First-principles data

According to DFT (PBE), BaSr3Si8 [R32] has a ΔHf of -0.4 eV per atom.
At the PET-OMat-S+D3(BJ) (machine-learned potential) level, lithium indium telluride [P3m1, no. 156] shows a ΔHf of -0.5 eV per atom.
According to DFT (LDA), ordered KCl₀.₆Br₀.₄ [C2/m, no. 12] (remark: doubtful: it includes the strain energy of another functional's geometry) has a ΔHf of -2.0 eV per atom.
At the DFT (LDA) level, ZrBeSi [P63/mmc] (remark: doubtful: it includes the strain energy of another functional's geometry) shows a ΔHf of -0.8 eV per atom.
At the AM05 level, HgTiN₂ [P3m1, no. 156] shows a ΔHf of -0.5 eV per atom.
At the DFT (PBEsol) level, Hf₄S₇O [P1, no. 1] shows a ΔHf of -1.8 eV per atom.
According to BLYP, Cu₂NiSn [Cmcm, no. 63] (remark: doubtful: it includes the strain energy of another functional's geometry) has a ΔHf of 0.1 eV per atom. In the lab, Cu2NiSn (alloy, Fm-3m) shows a formation enthalpy of -56.39 kJ/mol (298 K, tin solution drop calorimetry).
According to DFT (PBEsol), aluminum hydride [Pnnm, no. 58] has a ΔHf of 0.0 eV per atom. In the lab, AlH3 (Pnnm) shows a formation enthalpy of -7.1 kJ/mol, or -0.0184 eV/atom (powder, DSC).
According to LAK, V₁₂FeCoNi₂ [Fm3̄, no. 202] (remark: doubtful: it includes the strain energy of another functional's geometry) has a ΔHf of 0.0 eV per atom.
According to DFT (PBE), BaSeS [Cc, no. 9] has a ΔHf of -1.4 eV per atom.
According to PBE+D3(BJ), a 2D form of BiSbSe₃ [R3m, no. 160] (1-layer slab) has a ΔHf of -0.3 eV per atom.
According to PET-MAD-S 1.6 (machine-learned potential), a 2D form of TaW₃S₈ [Cm, no. 8] (1-layer slab) (remark: doubtful: it includes the strain energy of another functional's geometry) has a ΔHf of -1.0 eV per atom.
According to DFT (r2SCAN), nickel(III) oxide [R3̄c, no. 167] (remark: doubtful: it includes the strain energy of another functional's geometry) has a ΔHf of -1.1 eV per atom. In experiments on Ni2O3 (phase not stated), the formation enthalpy is -485.7 kJ/mol (298 K).
At the DFT (PBE) level, Na2La2Sb2O [Imm2] shows a ΔHf of -1.4 eV per atom.
According to PET-OMAD-S (machine-learned potential), Sc₂S₂Se [I4̄m2, no. 119] has a ΔHf of -1.6 eV per atom.
According to PET-OMat-S (machine-learned potential), CsHfBr₃ [P6₃/mmc, no. 194] has a ΔHf of -1.4 eV per atom.
At the DFT (PBE) level, rock-salt scandium nitride shows a ΔHf of -1.9 eV per atom. In the lab, ScN (Fm-3m) shows a formation enthalpy of -285 kJ/mol (298 K).
At the DFT (PBE) level, ordered Mg₀.₅Zn₀.₅O [Pmn2₁, no. 31] shows a ΔHf of -2.1 eV per atom.
According to DFT (PBE), Sc₃GaO₆ [R3, no. 146] (remark: doubtful: it includes the strain energy of another functional's geometry) has a ΔHf of -3.1 eV per atom.
At the DFT (PBEsol) level, SiGeN2O [P21] shows a ΔHf of -1.2 eV per atom.
At the PET-OMat-S (machine-learned potential) level, FePtPdNi [Pmmm, no. 47] shows a ΔHf of -0.1 eV per atom.
According to DFT (PBEsol), Rb₂LiInCl₆ [R3̄m, no. 166] has a ΔHf of -1.7 eV per atom.
At the DFT (PBEsol) level, TaVNbN₃ [P3, no. 143] shows a ΔHf of -1.3 eV per atom.
According to PBE+D3, ordered InSe₀.₇₅S₀.₂₅ [Cm, no. 8] (remark: doubtful: it includes the strain energy of another functional's geometry) has a ΔHf of -0.6 eV per atom.